First-principles data

ordered AlTe₀.₂₅Se₀.₅S₀.₂₅ [#156]; HSE06@PBE; calculated smallest direct gap 2.029 eV
Pd₂Se₃ [#63]; hybrid DFT (HSE06); calculated smallest direct gap 0.967 eV; median energy of the optical transitions 3.295 eV
Ca3SeTe2 [P-3m1]; hybrid DFT (HSE06); calculated smallest direct gap 3.358 eV; hole mass (harmonic mean over directions) 0.361 m_e; shear modulus (Hill average) 27.96 GPa; Young's modulus (Hill average) 68.82 GPa; elastic constant C11 77.37 GPa; elastic constant C12 22.52 GPa
C₆H₈I₄Hg₂N₂ [#2], at 2 GPa; SCAN+rVV10; calculated smallest direct gap 1.979 eV
Ba₂Sc₂O₅ [#123], at 20 GPa; hybrid DFT (HSE06); calculated smallest direct gap 3.137 eV; shear modulus (Hill average) 67.66 GPa; Young's modulus (Hill average) 181.8 GPa; elastic constant C11 297.0 GPa; elastic constant C12 225.0 GPa; elastic constant C13 131.3 GPa
Sc₂GeO₅ [#15]; SG4; calculated smallest direct gap 4.282 eV
BaS [P63mc]; DD-RSH-CAM; calculated smallest direct gap 4.383 eV; vs experiment: BaS (phase not stated): smallest direct gap = 3.94 eV (2 K, at X)
RbPbCl₃ [#167]; DFT (r2SCAN); calculated smallest direct gap 2.887 eV
CaAs [#189], -1% strain applied along the [0001] axis; DFT (r2SCAN) (remark: doubtful: the gap is so narrow that the bands may be crossed or inverted); calculated smallest direct gap 1.305 eV
Zn₂LiGaSe₄ [#38]; PBE0; calculated smallest direct gap 1.867 eV; median energy of the optical transitions 7.195 eV
C₂₃H₁₁F₅O₂S₂ [#2], at 2 GPa; HSE06+D3(BJ) (remark: doubtful: the cell isn't fully relaxed); calculated smallest direct gap 2.295 eV
SrRhO₆Cl [#149]; M11-L; calculated smallest direct gap 2.307 eV
SiO₂ [#227]; DFT (r2SCAN); calculated smallest direct gap 6.047 eV; vs experiment: SiO2 (P42/mnm): optical gap = 8.75 eV (single crystal, 290 K, optical absorption threshold)
Cu2NbVO6 [R3], -3% uniaxial strain along [0001]; r2SCAN0; calculated smallest direct gap 2.387 eV
Ag2SiO3 [P212121], +1.6% uniaxial strain along [010]; hybrid DFT (HSE06); calculated smallest direct gap 2.107 eV
C₇H₇IN₂Se [#2], at 2 GPa; HSE06+D3; calculated smallest direct gap 3.748 eV